[r2SCAN+rVV10] CsAu3S2 (Cmcm): average volume per atom = 31.9 A^3/atom; vs measured: CsAu3S2 (P-3m1): volume = 28.11 Å³/atom (diffraction)
[r2SCAN] Li2O2 (P-6m2): E_form = -1.50 eV/atom; vs measured: Li2O2 (hexagonal, P63/mmc): formation enthalpy = -632.62 kJ/mol (298 K)
[r2SCAN] double perovskite La2MgZrO6: crystallographic density Dx = 6.13 g cm⁻³, decomposition energy ΔEd (compound minus competing phases) = 4 meV per atom, crystal binding energy relative to isolated atoms = 6.83 eV/atom
[r2SCAN+rVV10] HfWI7 (Cm): site magnetic moment (max.) = 1.54 μ_B, saturation magnetization = 0.00 T
[r2SCAN+rVV10] Cu3O4 (P21/c): net magnetization = 0.11 Bohr magnetons per atom
[r2SCAN] BaLaV2O6 (P4/mmm): average volume per atom = 12.0 A^3/atom
[r2SCAN+rVV10] ReCl4 (P2/c): site magnetic moment (max.) = 1.60 μ_B, saturation magnetization = 0.00 T, ferromagnetic stabilization energy relative to the lowest competing magnetic order = -18 meV per magnetic atom
[r2SCAN+rVV10] NaAlS2 (I-42d): shear modulus G = 11 GPa, Young's modulus = 30 GPa
[HSEsol] KAcSiS4 (P21/m): theoretical bandgap energy = 3.69 eV
[r2SCAN] CuInF6 (R-3): gravimetric capacity when filled with Li = 90 mAh/g, average lithium insertion voltage = 4.96 V
[r2SCAN] CuSi4P3 (Amm2): E_form = -0.19 eV/atom
[r2SCAN] Sr2CoRh3Si4 (P-4m2): average volume per atom = 17.7 A^3/atom
[PBEsol+DMFT at 600 K with a fixed double counting, paramagnetic] TiVSn (I4mm), double counting: fixed, kelvin: 600: charge gap of the paramagnetic DMFT solution = 0.0 eV, mass enhancement m*/m from DFT+DMFT = 1.5, linear specific-heat coefficient γ (DMFT, per f.u.) = 16.9 mJ/(mol K²), largest long-lived local moment along one axis in paramagnetic DMFT = 0.7 μ_B, largest equal-time local moment along one axis in DMFT = 2.08 μ_B
[r2SCAN] Li2Gd2InSn (P-4m2): average volume per atom = 24.6 A^3/atom
[r2SCAN+rVV10] CoMnS2 (Pna21): theoretical minimum direct band gap = 0.53 eV
[r2SCAN] MoGaB (Cmcm): E_form = -0.32 eV/atom